Compound & Space group & Case & experiment & Functional & Atomic volume [Å³/atom] \\
\hline
V₂Mn₃CoSn₂ & R3m & - & - & r²SCAN & 13 \\
CHBr₃ & P6₃ & at 8 GPa & - & LDA & 17 \\
Rh₅Al₃ & Cmmm & -1% biaxial strain in the (010) plane & - & CHGNet 0.3.0 (machine-learned potential) & 14 \\
Cs₂NaScCl₆ & P4/mmm & P4/mmm order with 67% unlike pairs & - & r²SCAN & 29 \\
In4SnSe8 & R3m & - & - & PET-MAD-S 1.6 (machine-learned potential) & 27 \\
ordered Sn₀.₂Ge₀.₈Se & C2/m & - & - & SevenNet-l3i5 (machine-learned potential) & 24 \\
BaPbO₂ & P4/mmm & - & - & GGA-PBEsol & 19 \\
Ag₈In₃Sn & R3m & - & - & PET-MAD-S 1.6 (machine-learned potential) & 20 \\
Ba₄YSbO₈ & Cmmm & - & - & GGA-PBEsol & 17 \\
Na₂CdBr₄ & Cmmm & - & - & rSCAN & 29 \\
CsInI₃ & R-3 & +1.5% biaxial strain in the (0001) plane & - & GGA-PBEsol & 44 \\
θ-TaN & P-6m2 & - & volume 10.78 Å³/atom (diffraction) & rev-vdW-DF2 & 11 \\
AgCo₃Al₄ & P4/mmm & - & - & r²SCAN & 12 \\
InScB₂N₄ & P3m1 & - & - & GGA-PBEsol & 10 \\
Ta₈Ru₃Zn & P4/mmm & - & - & MACE-MPA-0 (machine-learned potential) & 17 \\
Zr3TaNb8 & R3m & - & - & r²SCAN & 20 \\